Computed values

BLYP gives α-zirconium a bulk modulus B<sub>0</sub> of 89 GPa. Experiment gives it a bulk modulus of 91 GPa (polycrystal, crystal bar). DFT-PBE gives 3C-silicon carbide (#216) a highest vibrational frequency at Γ including longitudinal-transverse optical splitting of 944 cm⁻¹ and a longitudinal-optical (LO) phonon frequency at the Brillouin zone center of 944 cm⁻¹. As measured, it has a zone-centre LO phonon of 120.5 meV (β, 300 K). DFT-r2SCAN predicts that α-TiAu has a formation energy per atom of -0.47 eV/atom. LAK predicts that orthorhombic cesium lead bromide (#62) (remark: it relaxed far from the starting structure) has a formation energy per atom of -1.52 eV/atom. DFT-HSE06 gives potassium tungstate (K<sub>2</sub>WO<sub>4</sub>) (#12) a formation energy per atom of -2.21 eV/atom. Experiment gives it a formation enthalpy of -1581 kJ/mol. DFT-PBEsol gives hexavanadium tridecaoxide (V<sub>6</sub>O<sub>13</sub>) (#12) a lattice parameter a of 11.782 Å, a unit cell dimension b of 3.659 Å, a unit-cell edge length c of 10.040 Å and a unit-cell angle β of 100.75 degrees. Experiment gives it a = 11.922, b = 3.68, c = 10.138 Å (on the paper's own axes). RPBE gives α-tantalum hemicarbide (#164) a lattice parameter a of 3.136 Å and a unit-cell edge length c of 4.984 Å. Experimentally, Ta2C (P-3m1) has a = 3.097, c = 4.94 Å. DFT-PBEsol predicts that La<sub>3</sub>CuGeSe<sub>7</sub> (#173) has a formation energy per atom of -1.41 eV/atom. DFT-HSE06 gives alpha-manganese molybdate (#12) (remark: in its own antiferromagnetic order) a net spin moment of 0.00 μ_B/atom. r2SCAN+D4 predicts that FeB-type titanium monoboride has a lattice parameter a of 6.082 Å, a unit cell dimension b of 3.041 Å and a unit-cell edge length c of 4.541 Å. When TiB (Pnma) is measured, a = 6.12, b = 3.06, c = 4.56 Å (diffraction, on the paper's own axes). HSEsol gives gamma-Ni<sub>31</sub>Si<sub>12</sub> a volume of 10.3 Å³ per atom. In experiments on it, the volume is 11.01 Å³/atom (diffraction). DFT-r2SCAN gives rhenium monosilicide (ReSi) (#198) a formation energy per atom of -0.29 eV/atom. In the lab, it shows a formation enthalpy of -52.7 kJ/mol (cubic, 298 K, uncertainty 20.9 kJ/mol). DFT-PBEsol gives YAlO3 (Pnma) a volume of 10.1 Å³ per atom. Experiment gives YAlO3 (P63/mmc) a volume of 12.34 Å³/atom (diffraction). DFT (LDA) gives thorium oxyselenide (ThOSe) (#129) a formation energy per atom of -3.14 eV/atom. revPBE gives cubic NaBrO3 (P2_13) a static dielectric constant κ of 7.0. Experimentally, it has a static permittivity of 5.7 (298 K, constant stress, at 1 kHz). r2SCANh gives neodymium dititanate (Nd<sub>2</sub>Ti<sub>2</sub>O<sub>7</sub>) (#4) an optical dielectric constant of 4.79.